{"compound": "C14 TiCr2", "experiment": "bulk modulus 159 GPa (C14)", "method": "DFT-PBE", "B0 [GPa]": 198}
{"compound": "matlockite-type strontium fluorochloride", "space_group": "P4/nmm, no. 129", "experiment": "bulk modulus 53.7 GPa", "method": "AM05", "B0 [GPa]": 49}
{"compound": "CuCd(SeO3)2", "space_group": "P2_1/c, no. 14", "experiment": "volume 14.13 Å³/atom (293 K, diffraction)", "method": "revTPSS", "cell volume per atom [Å³/atom]": 14.5}
{"compound": "AlI3", "space_group": "P21/c", "method": "DFT-PBEsol", "unit-cell parameter a [Å]": 9.626, "cell length b [Å]": 6.143, "lattice parameter c [Å]": 11.870, "unit-cell angle β [degrees]": 107.82}
{"compound": "lanthanum calcium oxyborate (Ca4LaO(BO3)3)", "space_group": "Cm, no. 8", "method": "vdW-DF2", "C33 [GPa]": 147, "C44 [GPa]": 32.3, "C66 [GPa]": 45.0}
{"compound": "NiWO4", "space_group": "P2/c", "system": "on the r2SCAN+U structure", "method": "r2SCAN+U with independent particles and HSE06's gap, at 589 nm", "refractive index (RI)": 2.36, "Δn": 0.139}
{"compound": "CeB4", "space_group": "P4/mbm", "method": "BEEF-vdW", "magnetic moment [μ_B/atom]": 0.09}
{"compound": "potassium tetracyanomercurate (K2Hg(CN)4)", "space_group": "Fd-3m, no. 227", "method": "DFT-PBE", "B0 [GPa]": 15}
{"compound": "211 MAX phase chromium aluminum carbide", "method": "hybrid DFT (HSE06)", "magnetic moment [μ_B/atom]": 0.14}
{"compound": "α-quartz-type gallium arsenate", "space_group": "P3_121, no. 152", "experiment": "formation enthalpy -240.6 kcal/mol (298 K)", "method": "vdW-DF2", "formation energy per atom [eV/atom]": -1.50}
{"compound": "CsCu2I3", "space_group": "Cmcm, no. 63", "method": "HSE06, corrected for spin-orbit coupling", "computed min. direct gap [eV]": 3.26}
{"compound": "cotunnite-type barium bromide", "system": "structure from r2SCAN with the rVV10 vdW correction", "method": "r2SCANh", "computed energy gap [eV]": 5.37}
{"compound": "cubic cesium hexabromostannate", "method": "r2SCAN, corrected for spin-orbit coupling", "computed min. direct gap [eV]": 1.74}
{"compound": "cubic lithium iodide", "experiment": "electronic permittivity 3.8", "method": "r2SCAN0", "electronic contribution to the dielectric constant": 3.67}
{"compound": "tetragonal CsAuCl3 perovskite", "space_group": "I4/mmm, no. 139", "system": "structure from r2SCAN with the rVV10 vdW correction", "method": "HSE06 with spin-orbit coupling", "computed energy gap [eV]": 0.97}
{"compound": "B2 ScAl", "space_group": "Pm-3m, no. 221", "method": "MACE-MPA-0 (a learned potential that was trained on PBE), at its own relaxed structure and not DFT's", "cell volume per atom [Å³/atom]": 19.6}
{"compound": "CuHg(SeO3)2", "space_group": "P21/c", "method": "DFT (r2SCAN)", "spin magnetic moment μS on the copper atom [μ_B]": 0.68}
{"compound": "SrHfO3", "space_group": "Pnma", "experiment": "a = 4.069 Å (perovskite, pseudocubic cell, on the paper's own axes)", "method": "vdW-DF2", "unit-cell parameter a [Å]": 5.924, "cell length b [Å]": 8.334, "lattice parameter c [Å]": 5.882}
{"compound": "AuIn2", "space_group": "Fm-3m", "experiment": "formation enthalpy -18 kcal/mol (298.15 K)", "method": "r2SCAN+D3", "formation energy per atom [eV/atom]": -0.30}
{"compound": "lithium lutetium fluoride (LiLuF4)", "space_group": "I4_1/a, no. 88", "method": "r2SCANh", "G_iso [GPa]": 36.3, "isotropic Young's modulus [GPa]": 96.5, "isotropic Poisson's ratio": 0.330, "C11 [GPa]": 140, "C12 [GPa]": 60.3, "C13 [GPa]": 68.9}
{"compound": "olivine cobalt orthosilicate", "experiment": "formation enthalpy -336.2 kcal/mol (298 K)", "method": "hybrid DFT (HSE06)", "formation energy per atom [eV/atom]": -2.12}
{"compound": "CaGeO3 perovskite", "space_group": "Pnma", "experiment": "a = 5.269, b = 7.445, c = 5.261 Å (diffraction, on the paper's own axes)", "method": "optB86b-vdW", "unit-cell parameter a [Å]": 5.328, "cell length b [Å]": 7.488, "lattice parameter c [Å]": 5.285}
{"compound": "Ba2Cu3O4Cl2", "space_group": "I4/mmm", "experiment": "ordered moment 0.61 μB (for Cu, the larger of two copper sites' nearly equal moments, at 5 K, by neutron diffraction, on a powder)", "method": "BEEF-vdW", "spin magnetic moment μS on the copper atom [μ_B]": 0.46}
{"compound": "rock-salt rubidium iodide", "experiment": "zone-centre TO phonon 74.6 cm⁻¹ (infrared absorption maximum)", "method": "B3LYP", "νTO(Γ) [1/cm]": 62.1}